Computed values

We ran PET-OMat-S (machine-learned potential) on Zn4CuPt3 (space group Cmcm) and found that its formation energy from the elements is -0.5 eV atom⁻¹.

When PtTiS4 (space group P2/m) is calculated with vdW-DF-C09 (remark: doubtful: it includes the strain energy of another functional's geometry), the formation energy from the elements is -1.0 eV atom⁻¹.

When Al4Pt3Ru (space group P4/mmm) is calculated with HSE06 hybrid DFT, the formation energy from the elements is -1.1 eV atom⁻¹.

When Mo2HfN2 (space group Immm) is calculated with DFT (PBEsol), the formation energy from the elements is -0.8 eV atom⁻¹.

When CdPbSe2 (space group P3m1) is calculated with HSE06 hybrid DFT, the formation energy from the elements is -0.6 eV atom⁻¹.

When C4H4Cl2 (space group P-1) is calculated with r2SCAN+D3(BJ), the formation energy from the elements is -0.1 eV atom⁻¹.

When ScAl5B2N8 (space group P3m1) is calculated with DFT (PBEsol), the formation energy from the elements is -1.2 eV atom⁻¹.

We ran BLYP on ScNbN2 (space group P-3m1) (remark: doubtful: it includes the strain energy of another functional's geometry) and found that its formation energy from the elements is -1.7 eV atom⁻¹.

We ran PET-OMat-S (machine-learned potential) on Al3Cu2NiHfSc2 (space group Amm2) and found that its formation energy from the elements is -0.5 eV atom⁻¹.

We ran DFT-LDA on In2CuNi2 (space group P3m1) and found that its formation energy from the elements is -0.1 eV atom⁻¹.

We ran HSE06+D3(BJ) on C26H16Te2 (space group P2/c) (remark: doubtful: it includes the strain energy of another functional's geometry) and found that its formation energy from the elements is 0.1 eV atom⁻¹.

When C7H4I2Se (space group P2_1/m) is calculated with PBEsol+D3(BJ) (remark: doubtful: it includes the strain energy of another functional's geometry), the formation energy from the elements is 0.2 eV atom⁻¹.

When Cd4CuIrBa2 (space group Amm2) is calculated with r2SCAN meta-GGA, the formation energy from the elements is -0.2 eV atom⁻¹.

When AgYHfMg (space group P4mm) is calculated with optB88-vdW (remark: doubtful: it includes the strain energy of another functional's geometry), the formation energy from the elements is -0.1 eV atom⁻¹.

When WCo2Ge3 (space group P-4m2) is calculated with r2SCAN meta-GGA, the formation energy from the elements is -0.1 eV atom⁻¹.

We ran mBEEF on ZnHgPb3S5 (space group R3m) (remark: doubtful: it includes the strain energy of another functional's geometry) and found that its formation energy from the elements is -0.4 eV atom⁻¹.

When Ga4Mn (space group Im-3m) is calculated with MACE-MPA-0 (machine-learned potential), the formation energy from the elements is -0.2 eV atom⁻¹.

When MoAl2O6 (space group P-31m) is calculated with r2SCAN meta-GGA, the formation energy from the elements is -2.8 eV atom⁻¹.

When Bi2CdCs4Cl12 (space group R-3m) is calculated with WC (remark: doubtful: it includes the strain energy of another functional's geometry), the formation energy from the elements is -1.5 eV atom⁻¹.

We ran vdW-DF3-opt2 on Cu3AsSe4 (space group Pmn2_1) (remark: doubtful: it includes the strain energy of another functional's geometry) and found that its formation energy from the elements is -0.1 eV atom⁻¹. As measured, Cu3AsSe4 (I-42m) has a formation enthalpy of -146.3 kJ/mol (powder, 298 K, EMF).

When BiRu2O6 (space group P-31m) is calculated with SevenNet-0 (machine-learned potential), the formation energy from the elements is -1.1 eV atom⁻¹.

We ran DFT (PBEsol) on ordered Cd2PdGa0.5Al0.5 (space group P-6m2) and found that its formation energy from the elements is -0.3 eV atom⁻¹.

We ran r2SCAN meta-GGA on rhenium oxytetrafluoride (ReOF4) (space group C2/c) (remark: doubtful: it includes the strain energy of another functional's geometry) and found that its formation energy from the elements is -2.3 eV atom⁻¹.

When InBiCl6 (space group R-3) is calculated with vdW-DF-cx, the formation energy from the elements is -1.2 eV atom⁻¹.

We ran DFT (PBEsol) on HgHf2C (space group Cmcm) and found that its formation energy from the elements is -0.7 eV atom⁻¹.

We ran OFR2 on AlCu2Ca (space group R-3m) and found that its formation energy from the elements is -0.3 eV atom⁻¹.

We ran SevenNet-l3i5 (machine-learned potential) on ordered CdBeSe0.5Te1.5 (space group P3m1) and found that its formation energy from the elements is -0.4 eV atom⁻¹.

When Sn3HfS4Se4 (space group Pm) is calculated with vdW-DF-cx (remark: doubtful: it includes the strain energy of another functional's geometry), the formation energy from the elements is -0.7 eV atom⁻¹.

We ran DFT (PBEsol) on Ti2Co4GeAl (space group P4/mmm) and found that its formation energy from the elements is -0.5 eV atom⁻¹.

When Ru3HfN4 (space group C2/m) is calculated with vdW-DF-cx, the formation energy from the elements is -0.4 eV atom⁻¹.

We ran DFT-LDA on Ga3Y (space group Pm-3m) and found that its formation energy from the elements is -0.6 eV atom⁻¹.

When Cd2Hg3Te5 (space group I-4m2) is calculated with DFT (PBEsol), the formation energy from the elements is -0.2 eV atom⁻¹.